Crystal  Space group  System  Method  Calculated energy band gap [eV]  experiment
trigonal lanthanum lutetium oxide LaLuO$_3$  P3m1, trigonal  +2% (0001) biaxial strain  PBEsol  3.66  LaLuO3 (Pnma): optical gap 5.6 eV (at an unstated temperature, on a single crystal)